| Formula | Space group | observed | Functional | E_form [eV/atom] |
|---|---|---|---|---|
| In3ZnMg12 | P4/mmm | - | r²SCAN | -0.1 |
| C27H20Br2O3 | P1 | - | r2SCAN+rVV10 | -0.1 |
| Al6Zn3Ca2 | P-62m | - | r²SCAN | -0.3 |
| Au2Mg2Ba7 | Cmmm | - | r²SCAN | -0.3 |
| Al2Ag5F12 | C2/m | - | r²SCAN | -2.3 |
| Ni15GaSb4 | P4/mmm | - | r²SCAN | -0.1 |
| CuSe2O4As2F12 | C2 | - | r²SCAN | -1.7 |
| C13H14BrN3O2 | P-1 | - | r2SCAN+rVV10 | -0.2 |
| In3Rh4Li | I4/mmm | - | r²SCAN | -0.5 |
| Ca2BaSi2 | P21/m | - | r²SCAN | -0.5 |
| AuCu6Pt | P4/mmm | - | r²SCAN | -0.1 |
| PuScRb2O6 | Fm-3m | - | r²SCAN | -2.7 |
| Sc2MnNa3Se6 | C2/m | - | r²SCAN | -1.5 |
| Al2V3 | C2/c | V0.6Al0.4 (alloy, Im-3m): formation enthalpy = -16 kJ/mol, or -0.17 eV/atom | r²SCAN | -0.2 |
| Rh5PdSe8 | F-43m | - | r²SCAN | -0.5 |
| blödite (Na2Mg(SO4)2·4H2O) | - | - | r²SCAN | -1.6 |
| InAgAs2O7 | C2/c | - | r²SCAN | -1.3 |
| YNaSi2O6 | P21/c | - | r²SCAN | -3.2 |
| InTl3Cl6 | P42/m | - | r2SCAN+rVV10 | -1.4 |
| 1T-TiS2 | - | formation enthalpy = -400.8 kJ/mol, or -1.385 eV/atom (298.15 K) | r2SCAN+rVV10 | -1.5 |
| Li2Fe2O9P2F | P1 | - | r2SCAN+U | -2.3 |
| AuF | Pnma | - | r2SCAN+rVV10 | -0.7 |
| ScCuCaTe3 | C2/m | - | r2SCAN+rVV10 | -1.2 |
| Heusler SnMnNi2 | - | formation enthalpy = -118.8 kJ/mol (298 K, direct reaction calorimetry) | r²SCAN | -0.2 |
| FeZrScSi2 | C2/m | - | r²SCAN | -0.8 |
| Mn3WV4 | P4/mmm | - | r²SCAN | -0.2 |
| Ru3FeY2 | R-3m | - | r²SCAN | -0.3 |
| AuK4HCl2 | P2/m | - | r2SCAN+rVV10 | -1.2 |
| AgAsS2O8 | R-3 | - | r²SCAN | -1.1 |
| SnAs2Te4 | R-3m | - | r2SCAN+rVV10 | -0.1 |
| OsAg2KCl8 | P-1 | - | r2SCAN+rVV10 | -0.9 |
| In2Ni4Ca | I4/mcm | - | r²SCAN | -0.2 |